{"formula": "H6 Sr2 Zn1", "sg": "I4/mmm, tetragonal", "xc": "DFT-PBEsol", "lowest optical phonon at the zone centre (negative if imaginary) [cm⁻¹]": -149.3}
{"formula": "Hf3ZrO8", "sg": "P-42m", "case": "-2.4% biaxial strain in the (001) plane", "xc": "DFT-PBEsol", "lowest optical phonon at the zone centre (negative if imaginary) [cm⁻¹]": 90.34}
{"formula": "hcp In", "xc": "RPBE", "density of states within about 0.2 eV of the Fermi level [states/eV per atom]": 0.497, "mean Fermi velocity [10⁵ m/s]": 12.04}
{"formula": "C7 Ge5", "sg": "Pmm2, orthorhombic", "xc": "AM05", "remark": "doubtful: it includes the strain energy of another functional's geometry", "formation energy [eV/atom]": 0.86}
{"formula": "WS2", "sg": "P63/mmc", "case": "+3.6% biaxial strain in the (0001) plane", "xc": "optB88-vdW", "remark": "without LO-TO splitting", "highest zone-center phonon frequency [cm-1]": 407, "measured": "WS2 (P63/mmc): highest zone-centre phonon = 438 cm⁻¹ (at 300 K, by infrared reflectance, on a pressed pellet)"}
{"formula": "Ag1 Co2 Pd1", "sg": "P2/m, monoclinic", "case": "no spin", "xc": "DFT-PBEsol", "volume [Å³/atom]": 12.9}
{"formula": "wurtzite AlSb", "sg": "P6_3mc, hexagonal", "case": "+1% biaxial strain in the (11-20) plane", "xc": "GW (G0W0@PBE)", "theoretical smallest direct gap [eV]": 1.609, "measured": "unstrained AlSb (sphalerite, F-43m): smallest direct gap = 2.38 eV"}
{"formula": "Pb2 S1 Se1", "sg": "P4/mmm, tetragonal", "case": "+1.2% biaxial strain in the (110) plane", "xc": "DFT (LDA)", "lattice constant a [Å]": 4.224, "lattice constant c [Å]": 6.011, "density [g/cm³]": 8.135, "mean distance to the nearest neighbour [Å]": 2.966, "shortest distance from Se to its first shell of neighbours [Å]": 2.966, "longest distance from Se to its first shell of neighbours [Å]": 3.008}
{"formula": "C1 Ca1 F1 K1 O3", "sg": "P-6m2, hexagonal", "case": "-1.2% biaxial strain in the (0001) plane", "xc": "WC", "energy relative to the unstrained cell [meV/atom]": 1.840, "mean in-plane stress, positive in tension [GPa]": -1.660}
{"formula": "N2 Si1 Zn1", "sg": "P3m1, trigonal", "case": "+1.5% biaxial strain in the (0001) plane, other dimensions held", "xc": "DFT-PBEsol", "remark": "without LO-TO splitting", "highest zone-center phonon frequency [cm-1]": 976}
{"formula": "HgPbSTe", "sg": "R3m", "case": "at 2 GPa", "xc": "DFT-r2SCAN", "lattice constant a [Å]": 4.233, "lattice constant c [Å]": 25.46, "density [g/cm³]": 7.153, "mean distance to the nearest neighbour [Å]": 2.747, "mean distance from the Pb site to its first shell of neighbours [Å]": 2.994}
{"formula": "RbAu3NI", "sg": "P3m1", "xc": "PET-OMAD-S (machine-learned potential)", "shear modulus (Hill average) [GPa]": 7.00, "Young's modulus (Hill average) [GPa]": 18.83, "elastic constant C11 [GPa]": 48.29, "elastic constant C12 [GPa]": 39.24, "elastic constant C13 [GPa]": 12.07, "elastic constant C33 [GPa]": 14.01}
{"formula": "full-Heusler TiNi2In", "case": "-0.75% biaxial strain in the (001) plane", "xc": "DFT-PBEsol", "volume [Å³/atom]": 13.7}
{"formula": "Zr2TiSiO8", "sg": "Cmmm", "case": "-3% uniaxial strain along [100]", "xc": "DFT-r2SCAN", "hole mass (harmonic mean over directions) [m_e]": 1.939, "energy relative to the unstrained cell [meV/atom]": 12.06, "uniaxial stress, positive in tension [GPa]": -11.81}
{"formula": "Ga1 In1 N2", "sg": "P3m1, trigonal", "case": "-0.75% uniaxial strain along [1-100]", "xc": "DFT-PBEsol", "remark": "without LO-TO splitting", "highest zone-center phonon frequency [cm-1]": 648}
{"formula": "Nb1 S3 Se1 W1", "sg": "P3m1, trigonal", "xc": "PBE+D3(BJ)", "density [g/cm³]": 6.724, "mean distance to the nearest neighbour [Å]": 2.456, "lattice constant a [Å]": 3.251, "lattice constant c [Å]": 12.20, "mean distance from the Nb site to its 6 nearest neighbours [Å]": 2.508}